Calculated properties

compound	space group	system	theory	remark	result	measured
In2Ga2S2TeSe	Pm	-	DFT-HSE06	-	computed E_gap 1.7 eV	-
hexagonal close-packed Zn	-	unrelaxed symmetry: Cmcm	DFT-r2SCAN	-	atomic volume 14 Å³ per atom	volume = 15.21 Å³/atom (diffraction)
HgTl2SnBr4	C2/m	-	DD-PBE0	-	computed E_gap 2.2 eV	-
Lu3ScB8	P6/mmm	-	DFT-r2SCAN	-	atomic volume 11 Å³ per atom	-
SC16 GaAs	-	-	DFT-HSE06	-	atomic volume 21 Å³ per atom	GaAs (F-43m): volume = 22.59 Å³/atom (diffraction)
BaIn4GeSi2	P4/mmm	same cell size and shape as BaMg4GeSi2	DFT-HSE06	-	computed E_gap 0.0 eV	-
MnPtF6	R-3	+2% axial strain in the [11-20] direction	DFT-HSE06	-	atomic volume 14 Å³ per atom	unstrained MnPtF6 (R-3): volume = 13.30 Å³/atom (diffraction)
TlTeS	P1	+2.25% biaxial strain parallel to (001)	DD-r2SCANH	-	computed smallest direct gap 1.675 eV	-
Ru2RhPt	P2/m	-	DFT-r2SCAN	doubtful: the average over energy may be far from the value at the Fermi level itself, and can even change the other way	mean density of states in a window of roughly ±0.2 eV centred on EF 1.185 states/eV per atom	-
ordered Cd0.2Zn0.8S	R3m	-	DFT (LDA)	doubtful: it includes the strain energy of another functional's geometry	E_f -0.8 eV per atom	-
Ta3Ir2In3	P-62m	-	DFT-PBEsol	-	mean density of states in a window of roughly ±0.2 eV centred on EF 0.546 states/eV per atom; GH 81.15 GPa; VRH Young's modulus 212.9 GPa; elastic modulus C11 271.0 GPa; elastic modulus C12 150.2 GPa; elastic modulus C13 125.3 GPa	-
TiNiGa	P-62m	+1% biaxial strain parallel to (10-10), zero out-of-plane strain	DFT-r2SCAN	-	softest optical mode frequency at q = 0 (negative if unstable) 128.2 cm⁻¹	-
Hf3SnS8	P2	-	WC	-	computed E_gap 0.2 eV	-
Hg6MgS2Se5	R3m	-	DFT-r2SCAN	-	softest optical mode frequency at q = 0 (negative if unstable) 13.86 cm⁻¹	-
Cd2HgZnSe4	R3m	-	PET-MAD-S 1.6 (machine-learned potential)	-	softest optical mode frequency at q = 0 (negative if unstable) 22.25 cm⁻¹; Tr(κL)/3 at 300 K 1.065 W/m-K; lattice thermal conductivity κ⊥ (normal to c) at 300 K 1.345 W/m-K; κph ∥ c at 300 K 0.504 W/m-K; mean κ_lat of the monoisotopic crystal at T = 300 K 1.074 W/m-K	-
VPt3	Fmmm	-	AM05	-	net spin moment 0.1 μB/atom	VPt3 (Pm-3m): saturation moment per atom = 0.025 μB (4.2 K, high-field magnetization to 150 kOe)
CdInPSe	R3m	-	GAM	-	softest optical mode frequency at q = 0 (negative if unstable) 46.83 cm⁻¹	-
Fr2CdH4	I4/mmm	+5.4% [001]/[110] shear strain	HISS	without LO-TO splitting	highest-frequency Γ mode without LO–TO splitting 1116 cm⁻¹	-
CuHg2GaSe4	I-4	-	Hartree-Fock+SOC	-	computed smallest direct gap 6.495 eV	-
Sr2MnSnO6	I4/m	-	DFT-PBEsol	doubtful	mh* (harmonic average over directions) 2.570 m_e	-
Sn7Ge4Si	P3m1	-	GFN1-xTB (tight binding)	without LO-TO splitting	highest-frequency Γ mode without LO–TO splitting 266 cm⁻¹	-
CaRuRhP2	I-4m2	-	r2SCAN-L	-	computed E_gap 0.0 eV	-
wolframite-type ZnMoO4	-	+3% axial strain in the [001] direction	LC-ωPBE	without LO-TO splitting	highest-frequency Γ mode without LO–TO splitting 965 cm⁻¹	unstrained ZnMoO4 (P2/c): highest zone-centre phonon = 878 cm⁻¹ (powder, FT-Raman)
Nb2Zn	P4/nmm	-	PET-OMAD-S (machine-learned potential)	-	softest optical mode frequency at q = 0 (negative if unstable) 51.44 cm⁻¹	-
K2Tl3InI6	C2	-	DFT-r2SCAN	-	softest optical mode frequency at q = 0 (negative if unstable) 22.36 cm⁻¹; mean high-frequency relative permittivity 4.437; orientationally averaged refractive index in the long-wavelength limit 2.107	-
CuSc4AlTe8	P-42m	-	mTASK	-	computed E_gap 1.8 eV	-
B19 VPt	Pmma	+4.5% axial strain in the [001] direction	MEAM (force field)	-	strain energy 22.97 meV/atom; longitudinal stress in uniaxial tension (+) or compression (−) 9.968 GPa	-
Mg4LaY	F-43m	-	PET-MAD-S 1.6 (machine-learned potential)	-	atomic volume 27 Å³ per atom	-
NiZrO3	R-3	+0.5% biaxial strain in the (10-10) plane	rigid-ion Morse (force field)	-	atomic volume 12 Å³ per atom	-
VRuGe	P-6m2	same cell size and shape as NbRuGe	DFT-r2SCAN	-	avg. NN distance rNN 2.598 angstrom; average distance from the V site to its 14 nearest neighbors 2.872 angstrom	-
NaMgSb	P4/nmm	-	CAM-B3LYP	-	atomic volume 27 Å³ per atom	volume = 27.57 Å³/atom (diffraction)
3R-MoSe2	R3m	-	AFQMC	-	cohesive energy 4.859 eV per atom	MoSe2 (P63/mmc): cohesive energy = 4.55 eV per atom (heats of formation)